Calculated properties

We ran LDA on CaZrN₂ (#166) and found that its theoretical min. direct gap is 0.89 eV.

We ran r²SCAN on a dilute Mn solute in Nb2GaC MAX phase (P63/mmc) and found that its solution energy of Mn is 0.49 eV, its E_sol(Mn) at the solubility limit is 0.58 eV and its lattice volume change per dissolved manganese atom is -0.6 Å^3.

When Ag₂HfS₃ (#64) is calculated with r²SCAN, the density is 6.68 g cm⁻³, the E_hull (compound itself excluded from the hull) is 7 meV/atom and the cohesive energy is 4.45 eV atom⁻¹.

When Ni₂MnGa (#139) is calculated with r²SCAN, the formation energy from the elements is -0.39 eV atom⁻¹. Experiment gives Ni2MnGa (Fm-3m) a formation enthalpy of -119 kJ/mol (give or take 0.04, by high-temperature direct reaction calorimetry).